{"compound": "Ga2AlBP4", "space_group": "Amm2", "method": "DFT (PBEsol)", "lowest optical phonon at the zone centre (negative if imaginary) [cm⁻¹]": 81.59}
{"compound": "wurtzite CdTe", "space_group": "P63mc", "system": "+1.5% biaxial strain in the (11-20) plane, other dimensions held", "method": "HSE06 hybrid DFT", "calculated band gap [eV]": 1.41, "lab value": "CdTe (P63mc): band gap 1.47 eV (film, UV-Vis absorption)"}
{"compound": "MgCu2SiS4", "space_group": "I-42m", "system": "+2.25% biaxial strain in the (001) plane, other dimensions held", "method": "mBEEF", "energy relative to the unstrained cell [meV/atom]": 8.470, "mean in-plane stress, positive in tension [GPa]": 4.006}
{"compound": "ZnAs (zinc monoarsenide)", "space_group": "Pbca", "system": "-1.6% uniaxial deformation along [010]", "method": "HSE12s", "calculated smallest direct gap [eV]": 1.437}
{"compound": "F6GaSb", "space_group": "R-3", "system": "lattice fixed to that of SbAlF6", "method": "PET-MAD-S 1.6+D3(BJ) (machine-learned potential)", "lowest optical phonon at the zone centre (negative if imaginary) [cm⁻¹]": 101.6}
{"compound": "CN3Nb2W2", "space_group": "P3m1", "method": "optPBE-vdW", "remark": "doubtful: it includes the strain energy of another functional's geometry", "formation energy [eV/atom]": -0.69}
{"compound": "Zr3GeO8", "space_group": "P-43m", "method": "DFT-LDA", "volume [Å³/atom]": 10.5, "lab value": "Zr3GeO8 (I-42m): volume 10.91 Å³/atom (diffraction)"}
{"compound": "intermetallic TiRuIrPt", "space_group": "Pmmm", "method": "M06-SX", "density of states within about 0.2 eV of the Fermi level [states/eV per atom]": 0.371, "mean Fermi velocity [10⁵ m/s]": 7.522}
{"compound": "Mg2Pb2SSe3", "space_group": "P3m1", "method": "HISS", "calculated band gap [eV]": 2.05}
{"compound": "AsGa5Sb4", "space_group": "R3m", "method": "r2SCAN meta-GGA", "lattice constant a [Å]": 4.277, "lattice constant c [Å]": 52.32, "density [g/cm³]": 5.473, "mean distance to the nearest neighbour [Å]": 2.592}
{"compound": "cesium calcium iodide (Cs2CaI4)", "space_group": "I4/mmm", "method": "DD-r²SCANH", "calculated band gap [eV]": 6.27}
{"compound": "rubidium potassium magnesium arsenide (RbKMg2As2)", "space_group": "P4mm", "method": "DFT (PBEsol)", "remark": "doubtful", "mean electronic relative permittivity": 6.989, "long-wavelength refractive index (mean over directions)": 2.644}
{"compound": "SnS2", "space_group": "R-3m", "system": "+1.6% biaxial strain in the (0001) plane, other dimensions held", "method": "r²SCAN+D3(BJ)", "energy relative to the unstrained cell [meV/atom]": 6.056, "mean in-plane stress, positive in tension [GPa]": 2.536}
{"compound": "GaHS", "space_group": "P1", "method": "PBEsol+D3(BJ)", "volume [Å³/atom]": 17.3}
{"compound": "intermetallic MgHfCuZn", "space_group": "Imm2", "method": "rev-vdW-DF2", "remark": "doubtful: the cell isn't fully relaxed", "density of states within about 0.4 eV of the Fermi level [states/eV per atom]": 0.367}
{"compound": "tungsten chromium boride (WCrB2)", "space_group": "Amm2", "method": "TPSS", "remark": "doubtful: it includes the strain energy of another functional's geometry", "formation energy [eV/atom]": -0.46}
{"compound": "LuScTa2O8", "space_group": "C2", "method": "r2SCAN meta-GGA", "hole mass (harmonic mean over directions) [m_e]": 2.151}
{"compound": "WNbCSn", "space_group": "P-6m2", "method": "HSE06 hybrid DFT", "calculated band gap [eV]": 0.00}
{"compound": "actinium rhodium hydride (AcRhH6)", "space_group": "R-3m", "method": "DFT (PBEsol)", "mean electron effective mass [m_e]": 0.48}
{"compound": "magnesium zinc telluride (MgZnTe2)", "space_group": "Pmn21", "method": "r2SCAN meta-GGA", "formation energy [eV/atom]": -0.79}
{"compound": "lithium cadmium tin bromide (Li2CdSnBr6)", "space_group": "R3", "method": "PET-OMat-S (machine-learned potential)", "formation energy [eV/atom]": -1.22}
{"compound": "magnesium cadmium sulfide (MgCd2S3)", "space_group": "P-3m1", "system": "+1.5% (0001) biaxial strain", "method": "LDA (VWN)", "calculated smallest direct gap [eV]": 1.243}
{"compound": "Si2N2O (disilicon dinitride oxide)", "space_group": "Cmc21", "method": "DFT-LDA", "remark": "doubtful: it includes the strain energy of another functional's geometry", "formation energy [eV/atom]": -1.91, "lab value": "formation enthalpy -887.5 kJ/mol (sinoite, 298.15 K)"}
{"compound": "tantalum aluminum silicide (Ta6AlSi)", "space_group": "Pm-3", "method": "r2SCAN meta-GGA", "formation energy [eV/atom]": -0.22}
{"compound": "Y2Se3 (yttrium(III) selenide)", "space_group": "C2/c", "method": "r2SCAN meta-GGA", "mean distance from Se to its 4 nearest neighbours [Å]": 2.860}
{"compound": "BrCl5Cs2Sn2", "space_group": "Cm", "method": "evGW0@r²SCAN", "calculated smallest direct gap [eV]": 4.677}
{"compound": "RbOsF6", "space_group": "R-3m", "system": "on the lattice of CsOsF6", "method": "SevenNet-l3i5 (machine-learned potential)", "remark": "without LO-TO splitting", "highest zone-center phonon frequency [cm-1]": 637}
{"compound": "AsIn5NP3", "space_group": "Imm2", "method": "r2SCAN meta-GGA", "longest distance from N to its first shell of neighbours [Å]": 2.281}
{"compound": "tetragonal potassium niobate", "system": "-3% uniaxial deformation along [001]", "method": "PET-MAD-S 1.6 (machine-learned potential)", "volume [Å³/atom]": 12.8, "lab value": "unstrained KNbO3 (P4mm): volume 12.98 Å³/atom (diffraction)"}
{"compound": "intermetallic Co3Ag2Ni", "space_group": "C2/m", "method": "DFT (PBEsol)", "calculated band gap [eV]": 0.00}
{"compound": "CaClSTl", "space_group": "R3m", "method": "DFT-LDA", "formation energy [eV/atom]": -1.69}
{"compound": "HfMo2Se5Te", "space_group": "Cm", "method": "r²SCAN+rVV10", "remark": "without LO-TO splitting", "highest zone-center phonon frequency [cm-1]": 330}